Calculated properties

HSE06 run on La2Fe2O3S2 (I4/mmm) finished: max. atomic spin moment ms = 3.599 μB [lab value: ordered moment = 3.3 μB (anti-Sr2MnO2Mn2Sb2 type, tetragonal, for Fe, 1.8 K, neutron powder diffraction)]
GGA-PBEsol run on TlCdCrBr6 (No. 149) finished: max. atomic spin moment ms = 2.877 μB, E_MAE (easy axis > 0) = -0.004 meV atom⁻¹, MCA energy density (+ easy axis, − easy plane) = -0.021 MJ/m³, μ_orb of the most magnetic element = 0.016 μB
LDA+U run on Sr2FeAsO6 (No. 87), FM ordering finished: max. atomic spin moment ms = 4.044 μB
HSE06 run on AgTlMnTe2 (No. 22), pressurized to 0.5 GPa finished: max. atomic spin moment ms = 4.428 μB
r2SCAN+rVV10 run on FrCsMnF5 (Pmmm), on the lattice of FrRbMnF5 finished: max. atomic spin moment ms = 3.397 μB
WC run on CsNiBr3 (P63/mmc) finished: max. atomic spin moment ms = 1.376 μB
MS2 run on SrBiFeTiO6 (R3) (remark: not the ground state) finished: max. atomic spin moment ms = 0.854 μB
GGA-PBEsol run on EuHCl (No. 129), uniaxial ε_[110] = +1%, ε⊥ = 0 finished: max. atomic spin moment ms = 6.637 μB, E_strain = 0.395 meV atom⁻¹, σ (uniaxial, tension positive) = 0.978 GPa
GGA-PBEsol run on PrSCl (No. 129), shear strain of +1.2% between the [110] and [001] directions finished: max. atomic spin moment ms = 1.924 μB, shear stress τ = 0.412 GPa
vdW-DF-cx run on Rb2MgMnF6 (No. 225), FM ordering finished: max. atomic spin moment ms = 4.601 μB
HSE06 run on Ba6Ni5O15 (No. 155), pressurized to 3 GPa finished: max. atomic spin moment ms = 1.695 μB
HISS run on C8H5NiS5 (P21), at 6 GPa finished: max. atomic spin moment ms = 0.603 μB
GGA-PBEsol run on CrRuP (No. 62), +1.6% isotropic strain within the (001) plane finished: max. atomic spin moment ms = 2.454 μB, E_strain = 7.076 meV atom⁻¹, avg. in-plane stress (+ = tension) = 5.635 GPa
TM run on EuS2 (P21/c) finished: max. atomic spin moment ms = 6.166 μB
HSE06 run on Li2PbCrO4 (No. 121) finished: max. atomic spin moment ms = 1.652 μB
HSE06 run on Gd6UO12 (No. 148) finished: max. atomic spin moment ms = 6.841 μB
HSE12 run on AcFeO6Cl (P312) finished: max. atomic spin moment ms = 1.953 μB
TASK run on C4H12Br4FeP (No. 216), +1% isotropic strain within the (001) plane finished: max. atomic spin moment ms = 3.991 μB
HLE17 run on CsMnCl3 (No. 221), +1.5% isotropic strain within the (001) plane finished: max. atomic spin moment ms = 4.586 μB
LDA run on CsRb2MnO4 (I-42m) finished: max. atomic spin moment ms = 1.530 μB
PBEsol+U run on LaMoO4 (I41/amd) finished: max. atomic spin moment ms = 0.669 μB
GGA-PBEsol run on Ca2CuWO6 (No. 12), in the unit cell of Sr2CuWO6 finished: max. atomic spin moment ms = 0.582 μB
mBJ run on Rb2MoOCl5 (No. 107), (110) plane strained biaxially by +2%, remaining dimensions unchanged finished: max. atomic spin moment ms = 0.947 μB
r2SCAN+rVV10 run on Mg2MnCl6 (No. 12), (110)-layered antiferromagnetic order finished: max. atomic spin moment ms = 4.514 μB, energy referenced to the solution from a ferromagnetic initial guess = -2.08 meV per Mn atom